Formula & Space group & System & Method & Volume [Å³ per atom] & experiment \\
\hline
MgZn5Sb4 & P-42m & at 4.5 GPa & SevenNet-0 (machine-learned potential) & 24.3 & - \\
MgZnTe2 & P3m1 & -2.4% biaxial strain in the (0001) plane & CHGNet 0.3.0 (machine-learned potential) & 31.3 & - \\
HfWTi$_2$Si$_4$ & Pm & - & PET-OMat-S (machine-learned potential) & 15.2 & - \\
Rb$_2$Pd$_3$Se$_4$ & Fddd & (001) plane strained biaxially by -1.5% & GGA-PBEsol & 25.9 & - \\
cubic HfO2 & Fm-3m & - & GGA-PBEsol & 10.5 & volume = 11.15 Å³/atom (diffraction) \\
ZrTiH$_2$ & Pmmm & - & AM05 & 11.2 & - \\
HfWO$_4$ & Pc & - & GGA-PBEsol & 10.8 & - \\
CoNiAl2 & P4/mmm & - & DFT-LDA & 11.2 & - \\
Hf$_3$Sn & Fm$\bar{3}$m & - & PET-OMat-S (machine-learned potential) & 21.6 & - \\
Ba3Mg2Ta3Sb10 & Amm2 & - & PET-MAD-S 1.6 (machine-learned potential) & 26.9 & - \\
AlGaO$_3$ & R32 & - & DFT-LDA & 8.9 & - \\
GaS & R3m & - & PBE+D3(BJ) & 21.4 & GaS (P63/mmc): volume = 21.57 Å³/atom (diffraction) \\
NaAgI$_2$O$_6$ & Pc & - & GGA-PBEsol & 16.5 & - \\
Pb$_3$SnSe$_4$ & P4/mmm & +0.8% uniaxial strain parallel to [110] & PET-OMat-S (machine-learned potential) & 29.7 & - \\
LiAuSb & F$\bar{4}$3m & +3% uniaxial strain parallel to [110] & DFT-LDA & 20.6 & - \\
K$_3$W$_4$O$_{12}$ & Im$\bar{3}$m & +1% uniaxial strain parallel to [001] & GGA-PBEsol & 12.4 & - \\
Bi2Te3 & R-3m & +1% biaxial strain in the (0001) plane & r2SCAN+rVV10 & 35.4 & unstrained Bi2Te3 (R-3m): volume = 33.95 Å³/atom (diffraction) \\
CSi$_2$ & P3m1 & - & DFT-LDA & 12.0 & - \\
cubic SrF$_2$ & Fm$\bar{3}$m & (110) plane strained biaxially by +1.2% & MACE-MPA-0 (machine-learned potential) & 17.2 & unstrained SrF2 (Fm-3m): volume = 16.26 Å³/atom (diffraction) \\
BaSc$_2$TiO$_6$ & R32 & pressurized to 10 GPa & GGA-PBE & 12.5 & - \\
Na$_3$LiNb$_4$O$_{12}$ & C2 & - & GGA-PBEsol & 13.5 & - \\
rhombohedral Al4C3 & R-3m & +3% biaxial strain in the (11-20) plane & GGA-PBEsol & 12.0 & unstrained Al4C3 (R-3m): volume = 11.42 Å³/atom (diffraction) \\
Sc$_2$Ge$_2$Te$_5$ & P$\bar{3}$m1 & - & rev-vdW-DF2 & 28.5 & - \\
tetragonal BiOCl & - & - & r2SCAN+D4 & 18.7 & volume = 18.59 Å³/atom (diffraction) \\
PdNiSi$_2$ & Pmn2$_1$ & - & GGA-PBEsol & 13.3 & - \\
YTaO4 & P-4m2 & at 8 GPa & GGA-PBE & 11.1 & YTaO4 (P2/c) at ambient pressure: volume = 12.22 Å³/atom (diffraction) \\
LiBiO$_3$ & R$\bar{3}$ & - & vdW-DF-cx & 12.7 & - \\
Li$_8$HfO$_6$ & R$\bar{3}$ & - & GGA-PBEsol & 8.8 & - \\
Hf$_2$RuN$_3$ & I4/mmm & - & GGA-PBE & 11.3 & - \\
Pt$_2$Ge & P6$_3$/mmc & - & rev-vdW-DF2 & 16.0 & - \\
AuGaPAs & Pm & - & GGA-PBE & 22.5 & - \\
BaAl$_2$HfO$_6$ & R32 & - & GGA-PBEsol & 10.8 & - \\